{"formula": "Ga3In5P3Sb5", "sg": "Pm", "xc": "PBEsol", "computed band gap [eV]": 0.0}
{"formula": "zinc-blende AlAs", "sg": "F-43m", "xc": "LDA", "computed band gap [eV]": 1.5, "experiment": "band gap 2.16 eV (approximate)"}
{"formula": "Pb3SSeTe", "sg": "P3m1", "xc": "HSE06@PBE", "computed band gap [eV]": 0.9}
{"formula": "sphalerite-type cadmium(II) telluride", "xc": "HSE06", "computed band gap [eV]": 1.4, "experiment": "band gap 1.51 eV (single crystal, 300 K, optical absorption)"}
{"formula": "CdHg2Se3 (11-20)", "sg": "P3m1", "case": "8.7 Å slab", "xc": "HSE06", "computed band gap [eV]": 1.6}
{"formula": "indium monoantimonide-I (1 1 0)", "case": "11.6 Å slab", "xc": "revTPSS", "computed band gap [eV]": 0.6, "experiment": "bulk InSb (zincblende, F-43m): band gap 0.17 eV (300 K)"}
{"formula": "Si2SnGe", "sg": "P21/m", "xc": "HSE06@PBE", "computed band gap [eV]": 0.7}
{"formula": "diarsenic trioxide", "sg": "P2_1/c", "xc": "HSE06@PBE", "computed band gap [eV]": 4.5, "experiment": "As2O3 (phase not stated): band gap 4.0 eV"}
{"formula": "PbFCl-type barium hydride chloride (1 0 0)", "case": "8.8 Å slab", "xc": "HSE06", "computed band gap [eV]": 4.7}
{"formula": "ordered Ta0.5Nb0.5P", "sg": "Imm2", "xc": "r²SCAN", "computed band gap [eV]": 0.0}
{"formula": "KNaNbO6Sb", "sg": "F-43m", "xc": "GW (G₀W₀@PBE)", "computed band gap [eV]": 3.8}
{"formula": "ordered Ga0.75Al0.25N (0 1 0)", "sg": "Cm", "case": "4.7 Å slab", "xc": "r²SCAN", "computed band gap [eV]": 1.9, "experiment": "Ga0.75Al0.25N (alloy): optical gap 4.2 eV (film, nanostructure, 10 K, approximate absorption edge, waveguide layer in GaN quantum dot heterostructure, photoluminescence excitation)"}
{"formula": "diamond cubic elemental silicon (0 0 1)", "sg": "Fd-3m", "case": "8.2 Å thick hydrogen-passivated film", "xc": "HSE06", "computed band gap [eV]": 2.2, "experiment": "bulk Si (diamond structure, Fd-3m): band gap 1.12 eV"}
{"formula": "Se4TaW", "sg": "Cm", "xc": "PBE", "computed band gap [eV]": 0.0}
{"formula": "rubidium hexafluorostannate(IV)", "sg": "P-3m1", "xc": "RPBE", "computed band gap [eV]": 5.5}
{"formula": "rutile vanadium(IV) oxide (1 0 0)", "sg": "P4_2/mnm", "case": "9.1 Å slab", "xc": "LDA", "computed band gap [eV]": 0.0, "experiment": "bulk VO2 (monoclinic, P21/c): band gap 0.7 eV (low-temperature semiconducting phase)"}
{"formula": "As3BGa2 (1 0 0)", "sg": "Imm2", "case": "7.6 Å slab", "xc": "HSE06", "computed band gap [eV]": 1.3}
{"formula": "C54 TiGe2", "sg": "Fddd", "case": "(001) surface, 11.0 Å film", "xc": "PBE", "computed band gap [eV]": 0.0, "experiment": "bulk TiGe2 (Fddd): band gap 0 eV (metallic, no gap)"}
{"formula": "ordered Hf0.5Zr0.5O2 (1 0 0)", "sg": "Pmmn", "case": "7.1 Å slab", "xc": "LDA", "computed band gap [eV]": 3.4}
{"formula": "Ba2O6TaZr", "sg": "Fm-3m", "xc": "LDA", "computed band gap [eV]": 0.0}
{"formula": "ordered GaTe0.5Se0.5", "sg": "P6_3mc", "case": "nanosheet, 4L", "xc": "HSE06@PBE", "computed band gap [eV]": 1.0, "experiment": "GaTe0.5Se0.5 (alloy, monoclinic, C2/m): band gap 1.8 eV (nanostructure, photoluminescence)"}
{"formula": "ordered K2Se0.5Te0.5", "sg": "R-3m", "xc": "HSE06@PBE", "computed band gap [eV]": 2.8}
{"formula": "N3TiZr2 (0 0 1)", "sg": "I4/mmm", "case": "6.8 Å slab", "xc": "r²SCAN+rVV10", "computed band gap [eV]": 0.0}
{"formula": "AsIn2N (1 0 0)", "sg": "Pmn2_1", "case": "7.8 Å slab", "xc": "HSE06", "computed band gap [eV]": 1.5}